Computed values

When MgSnSb2 [I-42d] is calculated with HSE06+D3, the formation enthalpy is -0.13 eV atom⁻¹. We ran the study of doping limits (r2SCAN, against HSE06's band edges) on Ga3AlP4 [P-43m] and found that its p-type Fermi-level pinning energy above the valence-band maximum is -0.38 eV, its n-type doping limit below the CBM is -0.29 eV and its larger of the doping-limit offsets E<sub>C</sub> − E<sub>lim</sub>(n) and E<sub>lim</sub>(p) − E<sub>V</sub> is -0.29 eV. When Hf<sub>4</sub>Sn<sub>2</sub>N<sub>3</sub> [C2/m] is calculated with r²SCAN, the cell volume per atom is 15.6 A^3/atom. We ran HSE on strontium zirconium selenide [Pnma] and found that its net magnetization is 0.00 μB/atom. When Cl3 Eu3 Pt1 [#214] is calculated with r2SCAN+rVV10, the formation enthalpy is -2.06 eV atom⁻¹. We ran r2SCAN+U on Cs3FeMo2(SO4)6 [P-3] (remark: the magnetic order is undecided) and found that its maximum local magnetic moment is 4.08 μ_B, its volume magnetization μ<sub>0M</sub> is 0.02 T and its magnetic energy difference ΔE = E<sub>other</sub> − E<sub>FM</sub> (lowest-energy other order) is -9 meV per magnetic atom. When H<sub>4</sub>TeO<sub>5</sub> [C2/c] is calculated with the study of doping limits (r2SCAN+rVV10, against HSE06's band edges), the p-type Fermi-level pinning energy above the valence-band maximum is 2.06 eV. When MgWSiO<sub>6</sub> [P312] is calculated with r²SCAN, the D<sub>calc</sub> is 6.57 g cm⁻³, the decomposition energy (negative if stable) is 193 meV per atom and the cohesive energy per atom is 6.07 eV atom⁻¹. We ran r2SCAN+rVV10 on NaSrSn<sub>3</sub>GeAs<sub>4</sub> [R3m] and found that its rigidity modulus is 32 GPa and its Young's modulus of elasticity is 77 GPa. When WB4 [R-3m] is calculated with r2SCAN+rVV10, the cell volume per atom is 8.2 A^3/atom. As measured, WB4 (P63/mmc) has a volume of 7.42 Å³/atom (diffraction). We ran r2SCAN+U on CuMg4O5 [C2] and found that its K<sub>0</sub> is 166 GPa. We ran r2SCAN+rVV10 on Ta<sub>2</sub>SiTe<sub>4</sub> [P2<sub>1</sub>/c] and found that its D<sub>calc</sub> is 8.19 g cm⁻³, its decomposition energy (negative if stable) is -18 meV per atom and its cohesive energy per atom is 4.90 eV atom⁻¹.